Mg3Ir2RuIn3 (P-62m, #189)
functional: PBEsol
electronic DOS in a window of about ±0.2 eV centered on the Fermi energy: 0.693 states/eV per atom
Hill shear modulus: 35.88 GPa
Hill-averaged Young's modulus: 97.89 GPa
stiffness matrix element C11: 197.8 GPa
stiffness matrix element C12: 93.83 GPa
stiffness matrix element C13: 92.62 GPa

NbMoS3Se (P3m1, #156)
functional: r2SCAN+rVV10
electronic DOS in a window of about ±0.2 eV centered on the Fermi energy: 0.481 states/eV per atom

BiSeCl (bismuth selenide chloride) (P6_3mc, #186)
functional: rev-vdW-DF2
mass density: 6.016 g/cm3
average nearest-neighbour interatomic distance: 2.885 Å
a-axis length: 4.111 Å
unit-cell parameter c: 12.20 Å
average distance from the Se site to its 3 nearest neighbors: 2.851 Å

In2SnS (I-42d, #122)
functional: HISS
volume per atom: 30.3 Å³/atom

NbPt (P4/mmm), on the lattice of NbRh
functional: HSE06
wavenumber of the lowest-lying optical phonon at the Brillouin zone centre (negative if imaginary): 169.5 1/cm

IrAu3 (Pm-3m)
functional: r2SCAN
remark: doubtful
ρ(300 K): 17.2 μΩ·cm

In4Sn4Bi3Sb (P-43m, #215)
functional: HSE06
ΔH_f: 0.16 eV/atom

KLiGeF6 (P312)
functional: r2SCAN
ε(0): 4.7

MgHg2ZnTe4 (P-4m2)
functional: mBJ
electron effective mass: 0.12 mₑ

LaYCu2 (Amm2, #38)
functional: PBEsol
ρ(300 K): 74.7 μΩ·cm

hexagonal yttrium disilicide, +0.8% uniaxial strain along [0001]
functional: SOGGA
volume per atom: 18.5 Å³/atom
expt.: unstrained YSi2 (P6/mmm): volume = 17.53 Å³/atom (diffraction)

Mg3RhGa2 (Immm, #71), -2% uniaxial strain along [100]
functional: HSE06
remark: doubtful: it relaxed to a cell whose proportions differ from the given one's by over 8%
volume per atom: 17.9 Å³/atom

BiSb3S4Te2 (Pm, #6)
functional: HSE06+D3(BJ)
Hill shear modulus: 21.94 GPa
Hill-averaged Young's modulus: 54.66 GPa
highest Γ-point phonon frequency of the simulation cell: 291.5 1/cm
Poisson's ratio ν_H in the Hill approximation: 0.245

FrAu2CuSe2 (C2/m, #12)
functional: r2SCAN+D3(BJ)
theoretical smallest direct gap: 1.774 eV

CrSiTe3 (chromium silicon tritelluride) (R-3, #148), +1.6% uniaxial strain along [1-100]
functional: HSE06+D3(BJ)
total magnetic moment per atom: 0.60 μB per atom
expt.: unstrained CrSiTe3 (R-3): saturation moment per atom = 0.572 μB (single crystal, 2 K, SQUID magnetometry)

YPdZnGa2 (I-4m2, #119)
functional: r2SCAN
product of resistivity and electron mean free path along the c direction: 9.830 10⁻¹⁶ Ω m²